Calculated properties

Task: estimate the LDA result for Nb substituting for Ta in VTaC2 (R-3m) (1 in 7).
Answer: lattice constant a 3.030 Å, lattice constant c 14.65 Å, mean distance from the doped site to its 6 nearest neighbours 2.178 Å and change in volume per atom 0.018 %

Task: estimate the GGA-PBEsol result for Cu replacing Ni in nickel trialuminide (P-6m2, #187) (x_Cu = 11.1%).
Answer: lattice constant a 2.815 Å, lattice constant c 8.316 Å, mean distance from the doped site to its 6 nearest neighbours 2.500 Å and change in volume per atom 0.491 %

Q: What does GGA-PBEsol give for AlGa2In3P6 (P1, #1)?
A: The lattice constant a is 5.649 Å, the lattice constant b is 6.947 Å and the lattice constant c is 8.013 Å.

Task: estimate the GGA-PBEsol result for CdS6Zn5 (P3m1, #156).
Answer: lattice constant a 3.829 Å and lattice constant c 18.93 Å

Q: What does GGA-PBEsol give for PbSnSeTe (R3m)?
A: The lattice constant a is 4.372 Å, the lattice constant c is 21.40 Å, the density is 7.488 g/cm³, the mean distance to the nearest neighbour is 3.041 Å and the shortest distance between two atoms is 2.974 Å.

Task: estimate the GGA-PBEsol result for a free-standing 2D crystal of SSeSn.
Answer: lattice constant a 3.722 Å, lattice constant b 6.433 Å, mean distance to the nearest neighbour 2.617 Å, height between the outermost atoms 3.236 Å and mean distance from Sn to its 6 nearest neighbours 2.637 Å

Task: estimate the r²SCAN result for P replacing C (next to 6 Ta) in C7Ta4Zr3 (C2/m, #12) (x_P = 4.76%).
Answer: lattice constant a 14.17 Å, lattice constant b 3.246 Å, lattice constant c 7.971 Å, mean distance from the doped site to its 6 nearest neighbours 2.456 Å and change in volume per atom 2.183 %

Task: estimate the GGA-PBEsol result for Si6Ta2W (C222, #21).
Answer: lattice constant a 4.696 Å, lattice constant b 8.209 Å, lattice constant c 6.517 Å, density 9.441 g/cm³, mean distance to the nearest neighbour 2.545 Å and shortest distance between two atoms 2.530 Å

Task: estimate the GGA-PBEsol result for HgZrS3 (R-3c).
Answer: lattice constant a 6.594 Å, lattice constant c 17.65 Å, density 5.816 g/cm³, mean distance to the nearest neighbour 2.487 Å and mean distance from Hg to its 3 nearest neighbours 2.473 Å

Q: What does GGA-PBE give for P replacing N (site 1 of 6) in Al2GaN3 (Cm, #8) (1-in-18 replacement)?
A: The lattice constant a is 11.73 Å, the lattice constant b is 3.199 Å, the lattice constant c is 7.585 Å, the mean distance from the doped site to its 4 nearest neighbours is 2.223 Å and the change in volume per atom is 4.127 %.

Q: What does rVV10 give for Ge2SSe (Pmc21)?
A: The lattice constant a is 3.831 Å, the lattice constant b is 4.491 Å, the lattice constant c is 11.02 Å, the density is 4.489 g/cm³, the mean distance to the nearest neighbour is 2.513 Å and the mean spacing of the layers is 5.510 Å.

Task: estimate the GGA-PBE result for ordered Hf0.5Ti0.5NbO4 (Cmm2, #35).
Answer: lattice constant a 6.797 Å, lattice constant b 6.805 Å, lattice constant c 6.200 Å, density 6.256 g/cm³, mean distance to the nearest neighbour 2.031 Å and mean distance from Nb to its 6 nearest neighbours 2.037 Å

Q: What does r²SCAN give for B20 cobalt monosilicide?
A: The lattice constant a is 4.383 Å.
As measured, it has a = 4.447 Å (FeSi type (B20), X-ray diffraction).

Q: What does PBE+D3(BJ) give for titanium disulfide (P-3m1, #164)?
A: The lattice constant a is 3.359 Å and the lattice constant c is 5.513 Å.
In experiments on it, a = 3.4 Å (powder X-ray diffraction).

Q: What does r²SCAN give for Cd substituting for In in Ag3In2Sn (P4/mmm) (1 in 8)?
A: The lattice constant a is 3.104 Å, the lattice constant c is 12.92 Å, the mean distance from the doped site to its 12 nearest neighbours is 3.041 Å and the change in volume per atom is -0.598 %.

Task: estimate the r²SCAN result for P replacing Te (site 2 of 3) in Be2Se2Te3Zn3 (Cm, #8) (1-in-9 replacement).
Answer: lattice constant a 6.946 Å, lattice constant b 4.013 Å, lattice constant c 16.78 Å, mean distance from the doped site to its 4 nearest neighbours 2.283 Å and change in volume per atom -3.164 %